Within HSE06, the point defect Co_Zr in zirconium orthogermanate (I41/a, tetragonal) (with 25% cobalt) is found to have a computed largest gap near E_F of 3.056 eV, a computed occupied-unoccupied gap of 1.631 eV, a net spin magnetisation per cell of 5 Bohr magnetons and a largest atomic spin magnetic moment of 3.362 Bohr magnetons.
As measured, undoped MoO3 (α) has a band gap of 3.0 eV (approximate, reported values vary from 2.7 to 3.2 eV). Within HSE06, the point defect V_O⁰ (next to 1 Mo) in molybdic anhydride (Pnna, orthorhombic) (32 atoms/cell) is found to have a computed largest gap near E_F of 2.306 eV and a computed occupied-unoccupied gap of 0.000 eV.
The point defect F_i⁰ in elpasolite Rb2NaInF6 (30 atoms/cell) was studied in RS-DDH (remark: doubtful), where its computed largest gap near E_F equals 6.710 eV.
Within LC-ωPBE, the point defect V_Ge⁰ in hexagonal rubidium hexafluorogermanate (P63mc, hexagonal) (36 atoms/cell) (remark: doubtful: the cell, or its vacuum, may be too small for this result) is found to have a computed largest gap near E_F of 9.565 eV, a computed occupied-unoccupied gap of 9.565 eV, a net spin magnetisation per cell of 4 Bohr magnetons and a largest atomic spin magnetic moment of 0.719 Bohr magnetons.
Ta substituting for Nb in monoclinic AlNbO4 (C2/m) (1 in 6) was studied in PBEsol, where its computed largest gap near E_F equals 3.593 eV and its computed occupied-unoccupied gap equals 3.593 eV.
Within HSE06, the point defect Al_Cd (site 1 of 2) in CdSbO3 (R3, rhombohedral) (1 out of 8) is found to have a computed largest gap near E_F of 2.080 eV and a computed occupied-unoccupied gap of 0.000 eV.
The point defect Sb_S (site 3 of 7) in P2S7 (P-1, triclinic) (1 out of 28) was studied in GW (G0W0@r2SCAN), where its computed largest gap near E_F equals 2.052 eV and its computed occupied-unoccupied gap equals 2.052 eV.
The point defect Nb_Ta in lutetium orthotantalate (P21/c, monoclinic) (1 out of 8) was studied in B3LYP (remark: doubtful: the cell isn't fully relaxed), where its computed largest gap near E_F equals 5.549 eV and its computed occupied-unoccupied gap equals 5.549 eV.
Within HSEsol, PbCdSeTe (P1, triclinic) is found to have a computed largest gap near E_F of 0.779 eV and a computed occupied-unoccupied gap of 0.779 eV.
Experimentally, undoped ScCuO2 (3-layer polytype, R-3m) has an optical gap of 3.88 eV (powder, UV-vis absorption spectra). The point defect Al_Cu in 3R-ScCuO2 (1 out of 7) was studied in r2SCAN, where its computed largest gap near E_F equals 0.970 eV and its computed occupied-unoccupied gap equals 0.970 eV.
α-Zn3BPO7 was studied in GW (G0W0@r2SCAN), where its computed largest gap near E_F equals 5.914 eV and its computed occupied-unoccupied gap equals 5.914 eV.
The point defect Se_O (site 7 of 9) in δ-strontium metasilicate (1 out of 18) was studied in DD-r2SCANH, where its computed largest gap near E_F equals 7.183 eV and its computed occupied-unoccupied gap equals 7.183 eV.
Within DD-r2SCANH, the point defect V_Ra⁰ in RaAg2SnSe4 (I222, orthorhombic) (32 atoms/cell) is found to have a computed largest gap near E_F of 1.098 eV.
The point defect V_Sn⁰ (next to 6 S) in HfSn3S6Se2 (Pm, monoclinic) (24 atoms/cell) was studied in HISS, where its computed largest gap near E_F equals 1.125 eV and its computed occupied-unoccupied gap equals 1.125 eV.
Within r2SCAN+rVV10, the point defect Cu_i⁰ in dithallium oxide (R-3m, rhombohedral) (24 atoms/cell) is found to have a computed largest gap near E_F of 0.394 eV and a computed occupied-unoccupied gap of 0.000 eV.
The point defect S_Se (5-fold site) in KZrSe2F (P21/m, monoclinic) (1 out of 16) was studied in MS-PBEl, where its computed largest gap near E_F equals 1.474 eV and its computed occupied-unoccupied gap equals 1.474 eV.